According to r²SCAN, orthorhombic Th₇Cd₂As₅ [Cmmm, no. 65] has an E_f of -1.12 eV/atom.

At the r²SCAN+rVV10 level, Cu2SnO5 [P63/mmc] shows a theoretical band gap of 0.64 eV.

According to r²SCAN, tetragonal ScCr₂Si₂ [I4/mmm, no. 139] has a net magnetic moment μ of 0.00 Bohr magnetons per atom.

Measurements on Al0.8In0.2N (alloy, P63mc) find a band gap of 4.24 eV (film, along c, 300 K, spectroscopic ellipsometry). According to HSE06, InAl4N5 [Cc] has a theoretical band gap of 4.13 eV.

At the PET-MAD, harmonic, on a structure that the potential relaxed and DFT didn't level, Ru3Au5 [Pmmn] shows a wavenumber of the lowest-lying q = 0 optical phonon computed with an ML potential (negative for an unstable mode) of 3 cm⁻¹, a ML-potential frequency of the top Gamma-point phonon excluding the LO shift of 230 cm⁻¹, a lowest vibrational wavenumber among modes that double the unit cell (machine-learned force field, negative when imaginary) of 1 cm⁻¹, a frequency of the most unstable phonon mode with a machine-learned interatomic potential (negative, or 0 if all modes are stable) of 0 cm⁻¹, a highest phonon frequency from a machine-learned interatomic potential of 260 cm⁻¹ and a mean phonon frequency ⟨ω⟩ (MLIP) of 119 cm⁻¹.

According to r²SCAN, cubic NaNd₂Ir₃O₁₁ [Pn-3, no. 201] (along: 1 0 0) has a [100] ideal tensile strength of 20.9 GPa and a critical strain at the ideal tensile strength of 18 %.

According to optB86b-vdW, trigonal TiTl₂ [P-3m1, no. 164] has a density ρ of 10.95 g/cc and a density of states at the Fermi level of 1.164 per eV per atom.

At the r²SCAN+U level, tetragonal Ti₂RuO₆ [P-42₁m, no. 113] shows an energy of the lowest non-altermagnetic order relative to the lowest altermagnetic order of -0.4 meV per magnetic atom.

At the r²SCAN level, LaMo3N5 [P1] shows a net magnetic moment μ of 0.00 Bohr magnetons per atom.

At the r²SCAN+DMFT at 600 K with a fixed double counting level, tetragonal La₃MnN₅ [I4/mcm, no. 140] (double counting: fixed, bands: r2scan, kelvin: 600) shows a magnetic-ion contribution to the states at the poorer edge of the DMFT gap (0 if there is no gap or a wide band sets it) of 0.00 %.

According to r²SCAN, rhombohedral CaPd₆TiSe₂S₆ [R-3, no. 148] has a shear modulus of 23 GPa and a Young's modulus (Y) of 63 GPa.

According to r²SCAN, Bi2MnFeO6 [P1] has a shear modulus of 47 GPa and a Young's modulus (Y) of 124 GPa.

At the r²SCAN+U level, tetragonal Cu₂CrO₅ [I4₁/a, no. 88] shows a net magnetic moment μ of 0.00 Bohr magnetons per atom.

According to r²SCAN+U+rVV10, cubic NiW₂O₇ [Pa-3, no. 205] has a density ρ of 5.36 g/cc and a ΔE vs. competing phases of 167 meV per atom.

According to r²SCAN+U, triclinic BaTi₂O₄ [P-1, no. 2] has a theoretical band gap of 1.23 eV.

According to r²SCAN, Sc2Zr2Ta7C9 [R-3m] has an average volume per atom of 12.5 A^3/atom.